Simulation summary

1. C40 chromium disilicide, H interstitial (Hᵢ): DFT (r2SCAN) binding energy of one added H atom -1.94 eV, volume that one added H atom takes up 4.2 Å³, change of the cell's net moment with one H atom added 1 μB
2. CoO2 in P42/mnm: DFT (r2SCAN) volume 8.5 Å³/atom [experiment: CoO2 (Cm): volume = 10.12 Å³/atom (diffraction)]
3. NaVN2 in R3, interstitial He: DFT (r2SCAN) binding energy of one added He atom -0.06 eV, volume that one added He atom takes up 0.4 Å³, change of the cell's net moment with one He atom added 0.00 μB
4. NaBC in P6₃/mmc, #194, H interstitial (Hᵢ): r2SCAN, against HSE06's band edges defect's donor level, below the conduction-band bottom 0.71 eV, defect's acceptor level, above the valence-band top 1.09 eV, defect's deepest level, from the nearer band edge 0.71 eV, formation energy of interstitial H⁺ at the valence-band top 1.13 eV